Calculated properties

With DFT (PBEsol), we obtain for the (010) face of CsO in Immm (6.4 Å thick film) an electron affinity of 1.14 eV.

With DFT (PBEsol), we obtain for the (110) surface of CoPtPdNi in P4mm (3.8 Å film) a mean distance to the nearest neighbour of 2.468 Å, a distance between the film's outermost nuclei of 1.937 Å and a shortest distance between two atoms of 2.395 Å.

With DFT (PBE), we obtain for VCoSi in Pnma a density of states within about 0.4 eV of the Fermi level of 0.741 states/eV per atom.

With rev-vdW-DF2, we obtain for a Se dopant on an As site (Se$_\text{As}$) in pyrite-type SiAs$_2$ in Pa-3 (1-in-16 replacement) (remark: doubtful: it includes the strain energy of another functional's geometry) a substitution energy of -0.13 eV.

With DFT (PBEsol), we obtain for the (0001) face of LuOF in R-3m (6.2 Å thick film) an electron affinity of 2.10 eV.

With DFT (PBEsol), we obtain for the (11-20) face of LiInS$_2$ in R3m (7.5 Å thick film) an electron affinity of 3.92 eV.

With RPBE, we obtain for the (110) face of ordered HfTa$_{0.5}$Nb$_{0.5}$C$_2$ in P4/mmm (9.1 Å thick film) (remark: doubtful: it includes the strain energy of another functional's geometry) a surface energy of 1.38 J/m².

Calculations on a neutral Ru vacancy defect (Vac$_\text{Ru}$) in LaRu$_2$Si$_2$ in I4/mmm (supercell size: 25 atoms) with DFT-LDA yield a density of states within about 0.4 eV of the Fermi level of 0.576 states/eV per atom.

With HSE06 hybrid DFT, we obtain for a two-dimensional structure of MnCrAl$_2$O$_4$Cl$_4$ in Fmm2 (2 layers thick) a calculated band gap of 1.82 eV.

Calculations on InAl$_2$PAs$_2$ in I-4m2 with DFT (PBEsol) yield a formation energy of -0.38 eV per atom.

With rev-vdW-DF2, we obtain for a two-dimensional structure of TlGeF$_3$ in P2$_1$/m (2 layers thick) a hole mass (harmonic mean over directions) of 1.119 m_e.

With DFT (PBEsol), we obtain for the (101) face of Ti$_2$Ag in I4/mmm (11.4 Å thick film) (remark: doubtful: it includes the strain energy of another functional's geometry) a surface energy of 2.07 J/m².

With r2SCAN meta-GGA, we obtain for CsFe$_2$As$_2$ in I4/mmm a net magnetic moment of 0.51 μB per atom.

Calculations on SnPtTe$_4$ in C2/m with r2SCAN meta-GGA yield a density of states within about 0.2 eV of the Fermi level of 0.380 states/eV per atom.

Calculations on a neutral O vacancy in scheelite SrWO4 in I41/a (24-atom cell, from the pure elements) with DFT (PBEsol) (remark: doubtful: it includes the strain energy of another functional's geometry) yield a formation energy of 5.52 eV.

In the lab, SnSe (orthorhombic (GeS-type, Pnma)) shows an ionisation energy of 4.92 eV ((100) face, XPS secondary cut-off). Calculations on the (110) face of NaCl-type SnSe (8.4 Å thick film) with rev-vdW-DF2 yield an ionization potential of 4.70 eV.